DFT results

YPd2Ga [Pnma] by r²SCAN -> magnetization M 0.0 μB/atom
LaTc4Si2 [Cmmm, no. 65], (010) surface by PBE -> surface formation energy 1.4 J m-2
spinel MgAl2S4, ion: Mn2+ by a hybrid's calculation of manganese's light (HSE06 ΔSCF on r2SCAN+U's structure, scaled to measurement) -> Mn²⁺ emission energy 2.10 eV
Si: silicon with 1 As and 2 C added, and 2 Si removed, structure 901db2 by r²SCAN -> energy change from the start -0.20 eV